formula & space group & system & theory & remark & result & experiment \\
\hline
MnVO$_4$(001) surface & P2$_1$/c & 7.3 Å slab & PBE & - & maximum local spin moment 3.524 μ_B & - \\
Sb$_2$Te$_3$ & R$\bar{3}$m & - & PBE+D3(BJ) & - & lattice constant a 4.272 Å; lattice parameter c 29.87 Å; volumetric mass density 6.610 g/cm^3; mean distance to the closest neighbouring atom 3.034 Å; mean interlayer spacing ⟨d⟩ 9.956 Å & a = 4.26 Å (rhombohedral tetradymite type), density 6.4918 g/cm³ (powder, X-ray density, XRD Rietveld refinement) \\
Hf2ZrS6 & C2/m & sheet, 1 layer & HSE06@PBE & - & ionization potential 6.9 eV & - \\
In$_3$Sn$_2$ & C2/m & - & PET-OMAD-S (machine-learned potential) & doubtful: it relaxed to a cell whose proportions differ from the given one's by over 8% & incompressibility 45 GPa & - \\